DFT results

Ca₂MgPd₂ [No. 71] by r2SCAN -> lowest ω_opt(Γ) (< 0 if imaginary) 94.90 cm^-1
ScSbSeTe2 [C2/m] by HSE12s -> computed energy band gap 1.29 eV
InAlP2 [P3m1], -2.25% uniaxial strain along [0001] by HSE06 -> computed energy band gap 2.28 eV [lab value: Al0.5In0.5P (alloy, F-43m): smallest direct gap = 2.69 eV (film, 5 K)]
YLa₂Al₂ [No. 65] by PBEsol -> K_0 42 GPa
Ti₆SeO₅ [No. 189], under biaxial strain of +2% in the (101̄0) plane, other dimensions fixed by r2SCAN -> energy relative to the unstrained structure 13.55 meV per atom, mean in-plane stress (negative in compression) 9.516 GPa
Mg₃TaIr₄ [No. 123] by SevenNet-0 (machine-learned potential) -> formation energy -0.58 eV atom⁻¹
CSi3 [P-4m2] by LDA -> density of electronic states g(E) within roughly 0.2 eV on either side of the Fermi level 0.152 states/eV per atom, average electron speed at the Fermi level 4.079 10⁵ m/s
Zr₂PdSb₃ [No. 115] by r2SCAN -> crystallographic density D_x 8.031 g/cm3, mean NN distance 2.913 Å, unit-cell edge length a 3.954 Å, lattice constant c 8.652 Å, average Pd-site bond length (8 nearest neighbors) 2.903 Å
Mg2CdHgZn2Te6 [P2], -1.2% biaxial strain in the (001) plane by LDA -> computed minimum direct band gap 0.323 eV
WV₃S₆Te₂ [No. 156] by PBEsol -> magnetization M 0.20 μ_B/atom
TiNbCAs [No. 187] by r2SCAN -> ρ_ph(300 K) in the ab plane 42.77 μΩ-cm, ρ_c (phonon-limited, 300 K) 48.82 μΩ-cm, λ_ep 0.203, electron mean free path λ (300 K) 9.348 nm
MoRh₂ [No. 63], with the lattice vectors of MoPd₂ by WC -> density of electronic states g(E) within roughly 0.2 eV on either side of the Fermi level 0.991 states/eV per atom
SnTaNbO₆ [No. 8], -0.5% equibiaxial strain in (001) by LDA -> atomic volume 13.9 Å³/atom
In₄GaP₂Sb₃ [No. 160], under biaxial strain of +2.4% in the (0001) plane, other dimensions fixed by PET-OMat-S (machine-learned potential) (remark: without LO-TO splitting) -> highest Γ-point phonon frequency 281 cm^-1
LaTlS₂ [No. 160] by PBEsol -> electron band mass 1.44 m0
MgGeP₂O₈ [No. 12] by r²SCAN+rVV10 -> electron band mass 0.57 m0
HfZrO₄ [No. 65], P = 3 GPa by r2SCAN -> longest Hf–X distance (X = first-shell neighbor) 2.081 Å, relative change in volume ΔV/V_0 -1.304 %
Sc₂GeTe₄ [No. 166] by optB86b-vdW -> computed energy band gap 0.00 eV
CaZrSi2O7 [C2] by LDA (remark: doubtful: it includes the strain energy of another functional's geometry) -> formation energy -3.41 eV atom⁻¹
W₃Mo₃Al₂ [No. 115] by EAM (force field) (remark: doubtful: it relaxed to a cell whose proportions differ from the given one's by over 8%) -> lowest ω_opt(Γ) (< 0 if imaginary) 109.0 cm^-1
Bi₂SSe₂ [No. 166] by optB86b-vdW -> atomic volume 27.8 Å³/atom
AgSnBr₃ [No. 1] by PBEsol -> crystallographic density D_x 4.564 g/cm3, mean NN distance 2.690 Å, unit-cell edge length a 4.317 Å, lattice parameter b 6.015 Å, lattice constant c 6.939 Å, mean first-shell distance at the Br site 2.863 Å
AuInSb2 [P4mm] by HSE06 -> lowest ω_opt(Γ) (< 0 if imaginary) 19.51 cm^-1
PI₃ [No. 2] by evGW0@r²SCAN -> computed energy band gap 3.59 eV
Zr₄Se₇S [No. 8] by optB88-vdW (remark: doubtful: it includes the strain energy of another functional's geometry) -> formation energy -1.44 eV atom⁻¹
shirokshinite (KNaMg₂Si₄O₁₀F₂), -3% strain applied along the [100] axis by PBEsol -> energy relative to the unstrained structure 6.813 meV per atom, σ (uniaxial, tension positive) -5.863 GPa
Rb₄BeP₂ [No. 166] by M05 -> computed energy band gap 2.56 eV
Ni₅GeGa [No. 123] by BLYP -> atomic volume 13.2 Å³/atom
In2AlP2As [I-4m2] by PBEsol (remark: without LO-TO splitting) -> highest Γ-point phonon frequency 394 cm^-1
LaCo₂NiCu₂ [No. 66] by WC (remark: doubtful: it includes the strain energy of another functional's geometry) -> energy of mixing ΔE_mix (reference states: LaNi₃Cu₂ and LaCo₃Cu₂, both in space group P6/mmm) 36.39 meV per atom
Mn2CoZn [P4mm] by LDA -> magnetization M 1.57 μ_B/atom
K₂MgGeSe₂S₂ [No. 5] by PBEsol -> formation energy -1.01 eV atom⁻¹